First-principles data

compound	symmetry	functional	remark	result	experimental value
monoclinic LiV₄O₁₀	P2₁	r²SCAN+U	the magnetic order is undecided	largest atomic magnetic moment 0.52 Bohr magnetons; magnetization 0.06 T; energy change from FM to the most stable non-FM ordering 0.0 meV per magnetic atom	-
trigonal Fe₂Al₄O₉	P-3c1	DFT (r2SCAN)	-	largest atomic magnetic moment 3.88 Bohr magnetons; magnetization 0.00 T; energy change from FM to the most stable non-FM ordering -16 meV per magnetic atom	-
triclinic Cu₃Nb₂O₈	P-1	DFT (r2SCAN)	-	largest atomic magnetic moment 0.66 Bohr magnetons; magnetization 0.00 T; energy change from FM to the most stable non-FM ordering -11 meV per magnetic atom	ordered moment = 0.89 μB (triclinic, polar helicoidal magnetic phase, powder, for Cu, 1.6 K)
trigonal SnV₂O₆	P-31m	DFT (r2SCAN)	-	largest atomic magnetic moment 0.77 Bohr magnetons; magnetization 0.25 T; energy change from FM to the most stable non-FM ordering 19 meV per magnetic atom	-
Hf2VFeAl2	Amm2	DFT (r2SCAN)	-	largest atomic magnetic moment 2.50 Bohr magnetons; magnetization 0.19 T; abs(P(E_F)) 5 %; energy change from FM to the most stable non-FM ordering -10 meV per magnetic atom	-
monoclinic LiGdCu₆O₈	P2/m	r²SCAN+U	-	largest atomic magnetic moment 6.86 Bohr magnetons; magnetization 0.00 T; energy change from FM to the most stable non-FM ordering -69 meV per magnetic atom	-
MnFe2O4	Imma	r²SCAN+U	-	largest atomic magnetic moment 4.09 Bohr magnetons; magnetization 0.76 T; energy change from FM to the most stable non-FM ordering -282 meV per magnetic atom	MnFe2O4 (spinel, Fd-3m): ordered moment = 4.6 μB (for Mn, 4.2 K, tetrahedral A site, neutron diffraction), saturation magnetisation = 0.503 T (293 K)
orthorhombic Mn₃Fe₃Ga₂	Pmmm	DFT (r2SCAN)	-	largest atomic magnetic moment 3.41 Bohr magnetons; magnetization 0.00 T; abs(P(E_F)) 0.00 %; energy change from FM to the most stable non-FM ordering -14 meV per magnetic atom	-
tetragonal MgMnGe	P4/nmm	DFT (r2SCAN)	-	largest atomic magnetic moment 3.58 Bohr magnetons; magnetization 0.00 T; abs(P(E_F)) 0.00 %; energy change from FM to the most stable non-FM ordering -151 meV per magnetic atom	ordered moment = 2.9 μB (powder, for Mn, 2 K, neutron diffraction)
rhombohedral Cu₂Cr₃TiSe₈	R-3m	DFT (r2SCAN)	the magnetic order is undecided	largest atomic magnetic moment 2.88 Bohr magnetons; magnetization 0.34 T; abs(P(E_F)) 54 %; energy change from FM to the most stable non-FM ordering 1 meV per magnetic atom	-
tetragonal LiGdCuTe₄	P4/nmm	DFT (r2SCAN)	the magnetic order is undecided	largest atomic magnetic moment 7.04 Bohr magnetons; magnetization 0.43 T; abs(P(E_F)) 1 %; energy change from FM to the most stable non-FM ordering -3 meV per magnetic atom	-
Sr2Ti2As2OF2	I4/mmm	DFT (r2SCAN)	-	largest atomic magnetic moment 0.46 Bohr magnetons; magnetization 0.00 T; energy change from FM to the most stable non-FM ordering -25 meV per magnetic atom	-
GdInO3	P63cm	DFT (r2SCAN)	the magnetic order is undecided	largest atomic magnetic moment 6.88 Bohr magnetons; magnetization 0.38 T; energy change from FM to the most stable non-FM ordering -3 meV per magnetic atom	-
Fe4Co5	I4/mmm	DFT (r2SCAN)	-	largest atomic magnetic moment 2.96 Bohr magnetons; magnetization 2.36 T; abs(P(E_F)) 58 %; energy change from FM to the most stable non-FM ordering 225 meV per magnetic atom	-
hexagonal Sc₅MgIn₃	P6₃/mcm	DFT (r2SCAN)	the magnetic order is undecided	largest atomic magnetic moment 0.39 Bohr magnetons; magnetization 0.00 T; abs(P(E_F)) 0.00 %; energy change from FM to the most stable non-FM ordering -2 meV per magnetic atom	-
LiNiTiO4	C2/c	r²SCAN+U	-	largest atomic magnetic moment 0.99 Bohr magnetons; magnetization 0.00 T; energy change from FM to the most stable non-FM ordering -2 meV per magnetic atom	-